First-principles data

PET-MAD-S 1.6 (machine-learned potential) gives orthorhombic CaSiO<sub>3</sub> (Cmcm, no. 63) an atomic volume of 9 Å³/atom. Measurements on CaSiO3 (P-1) find a volume of 12.56 Å³/atom (diffraction).
DFT-r2SCAN predicts that zinc-blende MgSe (F-43m) (-1.5% biaxial strain in the (001) plane) has a D<sub>calc</sub> of 3.296 g/cm³, a mean NN distance of 2.567 Å, a min. Se–1NN distance of 2.567 Å, a d<sub>max</sub> from Se to its first coordination shell of 2.567 Å and a strain component in the direction normal to (001) of 1.991 %. When unstrained MgSe (rock salt, Fm-3m) is measured, the density is 4.21 g/cm³.
DFT-r2SCAN predicts that rhombohedral CaY<sub>2</sub>SnO<sub>6</sub> (R3, no. 146) (+4.5% biaxial strain in the (10-10) plane) has an E<sub>strained</sub> − E<sub>unstrained</sub> of 35.77 meV per atom and a mean in-plane normal stress in the tension-positive convention of 8.892 GPa.
DFT-PBEsol predicts that ScAsS3 (R3c) has an incompressibility of 24 GPa.
DFT-HSE06 predicts that orthorhombic Ga<sub>2</sub>InNSb<sub>2</sub> (Imm2, no. 44) has a N(E) within ~0.2 eV of E<sub>F</sub> of 0.034 states/eV per atom, an arithmetic mean of the Voigt and Reuss shear moduli of 38.17 GPa, a Young's modulus (Voigt–Reuss–Hill average) of 96.89 GPa, an isotropic Poisson ratio (VRH) of 0.269, a polycrystalline longitudinal sound velocity of 4.468 km s⁻¹ and a speed of sound (shear waves, polycrystal) of 2.511 km s⁻¹.
DFT-PBEsol predicts that SbSO3F (P21/m) has a D<sub>calc</sub> of 3.590 g/cm³, a mean NN distance of 1.688 Å, a cell length b of 6.810 Å, a unit-cell edge length c of 6.422 Å and an average nearest-neighbor distance at the 7-coordinate Sb site of 2.396 Å.
DFT-PBEsol gives tetragonal MoMgZn<sub>2</sub> (P4/mmm, no. 123) a wavenumber of the lowest-lying optical phonon at the Brillouin zone centre (negative if imaginary) of 108.2 cm⁻¹.
PET-OMat-S (machine-learned potential) predicts that β-Nb<sub>2</sub>N (remark: without LO-TO splitting) has a highest Γ-point phonon frequency of 560 cm⁻¹.
DFT-r2SCAN predicts that monoclinic InGa<sub>2</sub>BSb<sub>3</sub>P (Cm, no. 8) (+1% biaxial strain in the (010) plane) (remark: doubtful: the k-mesh, or the interpolation on it, may be too coarse; without LO-TO splitting) has a highest Γ-point phonon frequency of 551 cm⁻¹.
PET-MAD-S 1.6 (machine-learned potential) gives MgZn5S4Te2 (P3m1) an arithmetic mean of the Voigt and Reuss shear moduli of 25.47 GPa, a Young's modulus (Voigt–Reuss–Hill average) of 66.88 GPa, a c<sub>11</sub> of 98.64 GPa, a c<sub>12</sub> of 41.76 GPa, a c<sub>13</sub> of 34.15 GPa and a c<sub>33</sub> of 119.9 GPa.
PBEsol+D3(BJ) gives monoclinic MgZn<sub>3</sub>Se<sub>4</sub> (Pm, no. 6) a speed of sound (shear waves, polycrystal) of 2.031 km s⁻¹ and a θ<sub>D</sub> from the mean sound velocity of 238.7 K.
DFT-PBEsol predicts that tetragonal FeCuO (P4/nmm, no. 129) (remark: not the ground state; doubtful) has a N(E) within ~0.2 eV of E<sub>F</sub> of 0.654 states/eV per atom and a near-E<sub>F</sub> spin polarization of -34.60 %.
MS0 predicts that tetragonal CuAg<sub>2</sub>SnTe<sub>4</sub> (I-42m, no. 121) (remark: doubtful: it includes the strain energy of another functional's geometry) has a ΔH<sub>f</sub> of -0.1 eV atom⁻¹.
DFT-r2SCAN predicts that orthorhombic Hf<sub>2</sub>Ti<sub>2</sub>N<sub>4</sub>SO (Amm2, no. 38) has a ΔH<sub>f</sub> of -1.9 eV atom⁻¹.
PBEsol+D3 gives tetragonal SiGe<sub>4</sub>C (I-4m2, no. 119) (at 3 GPa) an atomic volume of 18 Å³/atom.
DFT-r2SCAN predicts that Na3Ag2AuF6 (C2/m) has an arithmetic mean of the Voigt and Reuss shear moduli of 8.90 GPa, a Young's modulus (Voigt–Reuss–Hill average) of 25.04 GPa, a maximum zone-centre vibrational frequency of the computational cell of 516.3 cm⁻¹, an isotropic Poisson ratio (VRH) of 0.406, a polycrystalline longitudinal sound velocity of 3.195 km s⁻¹ and a speed of sound (shear waves, polycrystal) of 1.270 km s⁻¹.